DFT results

GaAl5P6 (space group Cm) by revPBE (remark: doubtful: it includes the strain energy of another functional's geometry) -> ΔHf -0.59 eV/atom
stishovite (SiO2) (space group P42/mnm) by optB88-vdW -> volume 7.9 Å³ per atom; vs measured: volume = 7.75 Å³/atom (diffraction)
ZrVC2 (space group P4/mmm) by PBEsol -> DOS near EF (about ±0.2 eV) 0.471 states/eV per atom, average vF 4.021 10⁵ m/s, modulus of rigidity (Hill average) 181.3 GPa, isotropic Young's modulus in the Voigt–Reuss–Hill (VRH) scheme 440.8 GPa, elastic tensor component C11 489.4 GPa, elastic tensor component C12 167.7 GPa
YGaAlN3 (space group Cm) by PET-OMat-S (machine-learned potential) -> min. optical phonon freq. at Γ (imag. as negative) 138.7 1/cm